Simulation summary

Crystal & Space group & System & Functional & Remark & Result & measured \\
\hline
monoclinic wolframite-type WCuO$_{4}$ & - & +1% equibiaxial strain in (010) & DFT (PBEsol) & not the ground state & largest local spin magnetic moment μ$_{spin}$ 0.612 μ_B; E$_{strain}$ 1.019 meV atom⁻¹ & unstrained WCuO4 (triclinic cuproscheelite, P-1): ordered moment 0.67 μB (for Cu) \\
monoclinic FeCaOS & No. 4 & +1.2% equibiaxial strain in (100) & HISS & - & largest local spin magnetic moment μ$_{spin}$ 3.379 μ_B; E$_{strain}$ 2.302 meV atom⁻¹; average of the two in-plane principal stresses (tension taken as positive) 1.710 GPa & - \\